NaZn2O2 (I4/mmm) by DFT-r2SCAN => net magnetic moment μ 0.00 μB per atom
Mg2PN3 (Cmc21) by evGW0 => calculated bandgap 6.03 eV [experiment: band gap 5.3 eV (powder, N K-edge X-ray emission and absorption spectroscopy)]